{"compound": "InCu2AgPd2", "space_group": "#187", "system": "pressurized to 4 GPa", "method": "DFT (PBEsol)", "V/N [Å³/atom]": 14.4}
{"compound": "Zn4PbS4Te", "space_group": "#44", "method": "hybrid DFT (HSE06)", "V/N [Å³/atom]": 24.0}
{"compound": "C6H12N2PdS4", "space_group": "#2", "system": "pressurized to 3 GPa", "method": "HSE06+D3", "V/N [Å³/atom]": 9.7}
{"compound": "Cu2BaP2", "space_group": "#139", "method": "PET-OMat-S (machine-learned potential)", "V/N [Å³/atom]": 19.4}
{"compound": "C4H5F3O3", "space_group": "#2", "system": "pressurized to 1.5 GPa", "method": "r2SCAN+D4", "V/N [Å³/atom]": 8.8, "experiment": "C4H5F3O3 (P-1) at ambient pressure: volume 9.98 Å³/atom (100 K, diffraction)"}
{"compound": "Sn3Cu3Pd4Ni2", "space_group": "#156", "method": "SevenNet-l3i5 (machine-learned potential)", "V/N [Å³/atom]": 15.2}
{"compound": "MgLi3Ir8Ge4", "space_group": "#139", "method": "DFT (r2SCAN)", "V/N [Å³/atom]": 13.3}
{"compound": "Ag3RhCa4", "space_group": "#166", "method": "DFT (r2SCAN)", "V/N [Å³/atom]": 23.5}
{"compound": "CdZn6S7", "space_group": "R3m", "method": "PET-OMat-S+D3(BJ) (machine-learned potential)", "V/N [Å³/atom]": 20.2}
{"compound": "CaGa2SSe3", "space_group": "P1", "method": "PET-OMat-S+D3(BJ) (machine-learned potential)", "V/N [Å³/atom]": 24.8}
{"compound": "Al3Zr5", "space_group": "#140", "system": "-2.25% uniaxial deformation along [001]", "method": "MACE-MPA-0 (machine-learned potential)", "V/N [Å³/atom]": 20.3}
{"compound": "A15 PtMo3", "system": "pressurized to 5 GPa", "method": "AM05", "V/N [Å³/atom]": 15.0, "experiment": "PtMo3 (Pm-3n) at ambient pressure: volume 15.50 Å³/atom (diffraction)"}
{"compound": "PbNiH6", "space_group": "#166", "system": "under biaxial strain of +2.4% in the (10-10) plane", "method": "DFT (r2SCAN)", "V/N [Å³/atom]": 9.4}
{"compound": "Mo4VNb", "space_group": "#11", "system": "under biaxial strain of +2.4% in the (001) plane", "method": "DFT (r2SCAN)", "V/N [Å³/atom]": 16.0}
{"compound": "Hg4CdSe3STe", "space_group": "#20", "system": "under biaxial strain of +2% in the (010) plane", "method": "DFT (PBEsol)", "V/N [Å³/atom]": 29.3}
{"compound": "Sn3Se5Te", "space_group": "R3", "method": "rev-vdW-DF2", "V/N [Å³/atom]": 27.2}